DFT results

SevenNet-l3i5 (machine-learned potential) predicts that orthorhombic HfGe2SiO8 (space group No. 47) has an isotropic shear modulus μ (Hill approximation) of 122.2 GPa and a Hill-averaged Young's modulus of 309.5 GPa.
DFT-r2SCAN predicts that trigonal Zn2MgS3 (space group No. 156) has an isotropic shear modulus μ (Hill approximation) of 28.90 GPa, a Hill-averaged Young's modulus of 76.36 GPa, a second-order elastic constant C11 of 118.7 GPa, a second-order elastic constant C12 of 50.61 GPa and a second-order elastic constant C13 of 42.80 GPa.
PET-OMat-S (machine-learned potential) gives orthorhombic Pd2RuMn (space group No. 47) (remark: not the ground state) an isotropic shear modulus μ (Hill approximation) of 66.01 GPa, a Hill-averaged Young's modulus of 175.4 GPa, a Poisson's ratio from the Hill-averaged bulk and shear moduli of 0.328, a vL (polycrystal) of 4.971 km s⁻¹, a transverse elastic wave velocity in the polycrystal of 2.513 km s⁻¹ and an elastic Debye temperature θD of 342.8 K.
DFT-PBE predicts that zincblende CdTe (space group No. 216) has an isotropic shear modulus μ (Hill approximation) of 12.21 GPa, a Hill-averaged Young's modulus of 33.26 GPa and a second-order elastic constant C44 of 17.21 GPa. As measured, it has a shear modulus of 13.9 GPa (polycrystal), a Young's modulus of 37 GPa (zincblende) and a C44 of 20.4 GPa (cubic).
MACE-MPA-0 (machine-learned potential) predicts that tetragonal TaFeLaKO6 (space group No. 99) (remark: not the ground state) has an isotropic shear modulus μ (Hill approximation) of 42.76 GPa, a Hill-averaged Young's modulus of 117.2 GPa, a second-order elastic constant C11 of 283.2 GPa, a second-order elastic constant C12 of 83.59 GPa, a second-order elastic constant C13 of 97.01 GPa and a second-order elastic constant C33 of 236.8 GPa.
Stillinger-Weber (force field) predicts that Zn3S2Te (space group P3m1) has an isotropic shear modulus μ (Hill approximation) of 36.94 GPa, a Hill-averaged Young's modulus of 99.25 GPa, a second-order elastic constant C11 of 190.5 GPa, a second-order elastic constant C12 of 94.97 GPa, a second-order elastic constant C13 of 69.05 GPa and a second-order elastic constant C33 of 131.2 GPa.
PET-OMat-S (machine-learned potential) predicts that monoclinic Ge2SnN4 (space group No. 9) has an isotropic shear modulus μ (Hill approximation) of 72.78 GPa, a Hill-averaged Young's modulus of 187.2 GPa, a Poisson's ratio from the Hill-averaged bulk and shear moduli of 0.286, an empirical-model Hv of 10.99 GPa, a vL (polycrystal) of 6.428 km s⁻¹ and a transverse elastic wave velocity in the polycrystal of 3.520 km s⁻¹.
Stillinger-Weber (force field) gives rhombohedral ordered Hg0.5Zn0.5Se0.5Te0.5 (space group No. 160) an isotropic shear modulus μ (Hill approximation) of 19.12 GPa, a Hill-averaged Young's modulus of 51.44 GPa, a second-order elastic constant C11 of 77.14 GPa, a second-order elastic constant C12 of 41.48 GPa, a second-order elastic constant C13 of 42.45 GPa and a second-order elastic constant C33 of 94.35 GPa.
PET-OMat-S (machine-learned potential) gives NaPdSi2 (space group Cmcm) an isotropic shear modulus μ (Hill approximation) of 16.76 GPa, a Hill-averaged Young's modulus of 46.24 GPa, a Poisson's ratio from the Hill-averaged bulk and shear moduli of 0.380, a vL (polycrystal) of 4.550 km s⁻¹, a transverse elastic wave velocity in the polycrystal of 2.005 km s⁻¹ and an elastic Debye temperature θD of 254.9 K.
PET-OMAD-S (machine-learned potential) gives rhombohedral ordered Ga0.5Al0.5P0.5Sb0.5 (space group No. 160) an isotropic shear modulus μ (Hill approximation) of 29.38 GPa, a Hill-averaged Young's modulus of 75.82 GPa, a second-order elastic constant C11 of 98.73 GPa, a second-order elastic constant C12 of 37.80 GPa, a second-order elastic constant C13 of 38.26 GPa and a second-order elastic constant C33 of 118.0 GPa.
PET-OMat-S (machine-learned potential) predicts that orthorhombic PbSi5C4Ge2 (space group No. 25) has an isotropic shear modulus μ (Hill approximation) of 70.60 GPa and a Hill-averaged Young's modulus of 177.8 GPa.
PET-OMat-S (machine-learned potential) gives Si3As4 (space group P-43m) (on the lattice of Ge3As4) an isotropic shear modulus μ (Hill approximation) of 39.84 GPa, a Hill-averaged Young's modulus of 88.57 GPa, a second-order elastic constant C11 of 78.55 GPa, a second-order elastic constant C12 of 17.74 GPa, a second-order elastic constant C44 of 47.74 GPa and a Poisson's ratio from the Hill-averaged bulk and shear moduli of 0.112.
MACE-MPA-0 (machine-learned potential) predicts that rhombohedral Co8NbTi3 (space group No. 160) has an isotropic shear modulus μ (Hill approximation) of 66.81 GPa, a Hill-averaged Young's modulus of 179.9 GPa, a second-order elastic constant C11 of 291.2 GPa, a second-order elastic constant C12 of 150.6 GPa, a second-order elastic constant C13 of 142.2 GPa and a second-order elastic constant C33 of 302.3 GPa.
DFT-PBE gives cadmoselite (CdSe) an isotropic shear modulus μ (Hill approximation) of 14.90 GPa, a Hill-averaged Young's modulus of 40.30 GPa, a second-order elastic constant C11 of 66.51 GPa, a second-order elastic constant C12 of 37.93 GPa and a second-order elastic constant C13 of 31.17 GPa. Experiment gives it a shear modulus of 15.3 GPa, a Young's modulus of 41 GPa (polycrystal, 298 K), a C11 of 74.6 GPa (hexagonal, 298 K, ultrasound), a C12 of 45.2 GPa (hexagonal, single crystal, constant electric field) and a C13 of 39.3 GPa (hexagonal, point group 6mm, single crystal).
SevenNet-l3i5+D3(BJ) (machine-learned potential) gives Mg4ZnO5 (space group R-3m) an isotropic shear modulus μ (Hill approximation) of 94.94 GPa, a Hill-averaged Young's modulus of 236.2 GPa, a second-order elastic constant C11 of 292.6 GPa, a second-order elastic constant C12 of 88.70 GPa, a second-order elastic constant C13 of 81.28 GPa and a second-order elastic constant C33 of 295.9 GPa.
r²SCAN+D3(BJ) gives A-type Y2O3 an isotropic shear modulus μ (Hill approximation) of 54.81 GPa, a Hill-averaged Young's modulus of 147.0 GPa, a relative energy E_rel (reference: Ia-3 structure) of 44.10 meV atom⁻¹, a Poisson's ratio from the Hill-averaged bulk and shear moduli of 0.341 and a vL (polycrystal) of 6.378 km s⁻¹. In experiments on Y2O3 (Ia-3), the shear modulus is 66.3 GPa (single crystal, 295 K, Brillouin spectroscopy) and the Poisson's ratio is 0.29 (Raytran commercial grade). In experiments on Y2O3 (cubic, Ia-3), the Young's modulus is 179 GPa (ceramic) and the longitudinal speed of sound is 6.66 km/s (polycrystal, 298 K, resonance).
PET-OMat-S (machine-learned potential) predicts that trigonal WNbTaC3 (space group No. 156) has an isotropic shear modulus μ (Hill approximation) of 163.5 GPa, a Hill-averaged Young's modulus of 420.3 GPa, a second-order elastic constant C11 of 534.8 GPa, a second-order elastic constant C12 of 204.2 GPa, a second-order elastic constant C13 of 245.9 GPa and a second-order elastic constant C33 of 475.6 GPa.
PBEsol+D3 predicts that tetragonal GaIn2Sb3 (space group No. 119) (remark: doubtful) has an isotropic shear modulus μ (Hill approximation) of 21.38 GPa, a Hill-averaged Young's modulus of 55.88 GPa, a second-order elastic constant C11 of 78.75 GPa, a second-order elastic constant C12 of 28.21 GPa, a second-order elastic constant C13 of 37.69 GPa and a second-order elastic constant C33 of 69.70 GPa.
PET-OMAD-S (machine-learned potential) predicts that cubic AlF3 (space group No. 221) has an isotropic shear modulus μ (Hill approximation) of 74.76 GPa, a Hill-averaged Young's modulus of 187.4 GPa, a second-order elastic constant C11 of 299.9 GPa, a second-order elastic constant C12 of 39.84 GPa, a second-order elastic constant C44 of 50.71 GPa and a Poisson's ratio from the Hill-averaged bulk and shear moduli of 0.253.
DFT-PBEsol predicts that cubic perovskite GeTiO3 has an isotropic shear modulus μ (Hill approximation) of 88.69 GPa, a Hill-averaged Young's modulus of 231.3 GPa, a second-order elastic constant C11 of 344.1 GPa, a second-order elastic constant C12 of 123.1 GPa and a second-order elastic constant C44 of 76.53 GPa.
PET-MAD-S 1.6 (machine-learned potential) gives orthorhombic Ag3Zn (space group No. 65) an isotropic shear modulus μ (Hill approximation) of 29.06 GPa, a Hill-averaged Young's modulus of 78.27 GPa, a Poisson's ratio from the Hill-averaged bulk and shear moduli of 0.347, a vL (polycrystal) of 3.568 km s⁻¹, a transverse elastic wave velocity in the polycrystal of 1.727 km s⁻¹ and an elastic Debye temperature θD of 226.7 K.
DFT-PBEsol predicts that cubic Cu2O (space group No. 224) has an isotropic shear modulus μ (Hill approximation) of 5.72 GPa, a Hill-averaged Young's modulus of 16.90 GPa, a second-order elastic constant C11 of 140.0 GPa, a second-order elastic constant C12 of 125.1 GPa and a second-order elastic constant C44 of 4.78 GPa. When Cu2O (Pn-3m) is measured, the shear modulus is 10.3 GPa (single crystal, ultrasonic), the Young's modulus is 30.12 GPa (cuprite), the C11 is 116.5 GPa (pulse-echo), the C12 is 100.3 GPa (pulse-echo) and the C44 is 12.14 GPa (293 K, ultrasonic pulse echo).
AM05 predicts that trigonal Te (space group No. 152) has an isotropic shear modulus μ (Hill approximation) of 22.89 GPa, a Hill-averaged Young's modulus of 55.58 GPa, a second-order elastic constant C11 of 48.73 GPa, a second-order elastic constant C12 of 9.99 GPa, a second-order elastic constant C13 of 29.53 GPa and a second-order elastic constant C33 of 83.14 GPa. Measurements on Te (P3121) find a shear modulus of 16.7 GPa (A8), a Young's modulus of 41 GPa, a C11 of 34.4 GPa (trigonal, single crystal, 298 K), a C12 of 8.45 GPa (single crystal), a C13 of 26 GPa and a C33 of 72.2 GPa (trigonal, single crystal).
MACE-MPA-0 (machine-learned potential) predicts that trigonal MoTiCrN3 (space group No. 156) has an isotropic shear modulus μ (Hill approximation) of 66.11 GPa, a Hill-averaged Young's modulus of 181.3 GPa, a second-order elastic constant C11 of 371.3 GPa, a second-order elastic constant C12 of 168.9 GPa, a second-order elastic constant C13 of 194.8 GPa and a second-order elastic constant C33 of 272.7 GPa.
GFN1-xTB (tight binding) predicts that w-BN (space group P63mc) has an isotropic shear modulus μ (Hill approximation) of 361.2 GPa, a Hill-averaged Young's modulus of 827.1 GPa and a relative energy E_rel (reference: P-6m2 structure) of -92.61 meV atom⁻¹. When BN (cubic, F-43m) is measured, the shear modulus is 409 GPa. When BN (hexagonal, P63/mmc) is measured, the Young's modulus is 33.8 GPa (ceramic, 298 K, hot-pressed, perpendicular to pressing direction).
DFT-PBEsol predicts that hexagonal InBaBO3F2 (space group No. 190) has an isotropic shear modulus μ (Hill approximation) of 30.53 GPa, a Hill-averaged Young's modulus of 79.74 GPa, a second-order elastic constant C11 of 133.0 GPa, a second-order elastic constant C12 of 83.00 GPa and a second-order elastic constant C13 of 32.73 GPa.
DFT-PBEsol predicts that Ge3N4 (space group I-43d) has an isotropic shear modulus μ (Hill approximation) of 99.97 GPa, a Hill-averaged Young's modulus of 254.8 GPa, a second-order elastic constant C11 of 261.1 GPa, a second-order elastic constant C12 of 152.0 GPa and a second-order elastic constant C44 of 149.8 GPa. In experiments on Ge3N4 (Fd-3m), the shear modulus is 188 GPa (laser ultrasonics).
rigid-ion Morse (force field) gives NiAl2O4 (space group Fd-3m) an isotropic shear modulus μ (Hill approximation) of 82.76 GPa, a Hill-averaged Young's modulus of 221.0 GPa, a second-order elastic constant C11 of 283.6 GPa, a second-order elastic constant C12 of 193.1 GPa and a second-order elastic constant C44 of 123.8 GPa.
DFT-PBE gives NaLaAsI (space group P4/mmm) an isotropic shear modulus μ (Hill approximation) of 22.07 GPa, a Hill-averaged Young's modulus of 55.56 GPa, a second-order elastic constant C11 of 85.33 GPa, a second-order elastic constant C12 of 40.83 GPa and a second-order elastic constant C13 of 10.91 GPa.
PET-MAD-S 1.6 (machine-learned potential) gives Cd3Zn5S8 (space group P3m1) an isotropic shear modulus μ (Hill approximation) of 23.86 GPa, a Hill-averaged Young's modulus of 64.04 GPa, a second-order elastic constant C11 of 98.85 GPa, a second-order elastic constant C12 of 51.57 GPa, a second-order elastic constant C13 of 44.87 GPa and a second-order elastic constant C33 of 128.6 GPa.
SevenNet-l3i5 (machine-learned potential) gives hcp Cd (space group No. 194) an isotropic shear modulus μ (Hill approximation) of 4.58 GPa, a Hill-averaged Young's modulus of 13.10 GPa, a second-order elastic constant C11 of 61.58 GPa, a second-order elastic constant C12 of 43.90 GPa, a second-order elastic constant C13 of 27.62 GPa and a second-order elastic constant C33 of 24.31 GPa. Measurements on it find a shear modulus of 24.2 GPa, a Young's modulus of 49.9 GPa (A3), a C11 of 115.2 GPa (single crystal, 300 K), a C12 of 39.5 GPa (hexagonal, single crystal, 300 K), a C13 of 38.3 GPa and a C33 of 51.1 GPa (hcp, single crystal, 298 K).
PET-OMat-S (machine-learned potential) gives monoclinic SnCuAg2 (space group No. 11) an isotropic shear modulus μ (Hill approximation) of 18.78 GPa and a Hill-averaged Young's modulus of 52.40 GPa.